Computed values

When CSiO4 [P-6m2] is calculated with MACE-MPA-0 (machine-learned potential), the E$_{form}$ is -1.8 eV/atom.

Experimentally, Si3N4 (P63/m) has a formation enthalpy of -828 kJ/mol (powder, 298.15 K, fluorine combustion calorimetry). We ran PET-OMat-S (machine-learned potential) on beta-Si$_3$N$_4$ and found that its E$_{form}$ is -1.2 eV/atom.

We ran WC on zinc-blende ZnS [F-43m] (+2% uniaxial strain along [111], other dimensions held) and found that its strain energy is 3.329 meV per atom and its uniaxial stress (tension positive) is 2.725 GPa.

When RuVO$_4$ [No. 65] (+3% biaxial strain in the (001) plane) is calculated with DFT-PBEsol, the cell volume per atom is 10 Å³/atom.